DFT results

Task: estimate the PET-OMAD-S (machine-learned potential) result for CdAgCu2 (space group P4/mmm, No. 123) (remark: without LO-TO splitting).
Answer: top zone-centre optical mode 196 cm-1

Q: What does DFT-PBEsol give for MgCd2ZnSe4 (space group P3m1)?
A: The conduction-band effective mass is 0.09 mₑ.

Task: estimate the DFT (LDA) result for palladium (Pd).
Answer: V/N 14.2 A^3/atom
When Pd (Fm-3m) is measured, the volume is 14.71 Å³/atom (diffraction).

Task: estimate the DFT-PBE result for Ca2Ni7B3 (space group P6/mmm, No. 191).
Answer: V/N 11.8 A^3/atom

Q: What does HSE06@PBE give for In2Ga3AlN6 (space group Cm, No. 8) (-1.2% biaxial strain parallel to (100))?
A: The calculated bandgap is 2.08 eV.

Q: What does LAK give for Hf4C3N (space group Pm-3m, No. 221)?
A: The density of electronic states g(E) within roughly 0.2 eV on either side of the Fermi level is 0.141 states/eV per atom.

Q: What does PET-MAD-S 1.6 (machine-learned potential) give for Ta2W2MoN5 (space group P3m1, No. 156) (+1.6% biaxial strain parallel to (0001))?
A: The E(ε) − E(0) is 9.546 meV/atom and the average of the two in-plane principal stresses (tension taken as positive) is 9.109 GPa.

Task: estimate the DFT (LDA) result for ordered SnS1.25Se0.75 (space group Cm, No. 8) (remark: doubtful).
Answer: conduction-band effective mass 0.31 mₑ

Task: estimate the DFT-HSE06 result for NbZrVN3 (space group Fmm2, No. 42).
Answer: maximum spin magnetic moment on a single atom 1.729 μ_B

Q: What does DFT-PBE give for HgSbS2 (space group R-3m, No. 166)?
A: The formation energy is -0.06 eV per atom.

Q: What does DFT (LDA) give for In2Ga2SeTe3 (space group Fmm2, No. 42) (1.5 GPa)?
A: The V/N is 26.1 A^3/atom.

Q: What does PBE+U give for Li4RuCo3O8 (space group R-3m, No. 166)?
A: The V/N is 9.3 A^3/atom.

Task: estimate the DFT (LDA) result for Heusler Ru2FeSn (+1.2% biaxial strain parallel to (001)).
Answer: magnetic moment 0.97 Bohr magnetons per atom
As measured, unstrained Ru2FeSn (Heusler, Fm-3m) has a saturation moment per atom of 0.825 μB (77 K, in a field of 7 kOe).

Task: estimate the WC result for CsKSnCl6 (space group F-43m, No. 216) (under uniaxial strain of -2.4% in the [001] direction).
Answer: conduction-band effective mass 0.60 mₑ

Task: estimate the DFT-r2SCAN result for anti-CdCl2-type cesium oxide (space group R-3m, No. 166) (+2.4% biaxial strain parallel to (0001)).
Answer: static dielectric constant 11.5

Task: estimate the PET-MAD-S 1.6 (machine-learned potential) result for InB2N3 (space group P-6m2, No. 187) (remark: doubtful: it includes the strain energy of another functional's geometry).
Answer: formation energy 0.99 eV per atom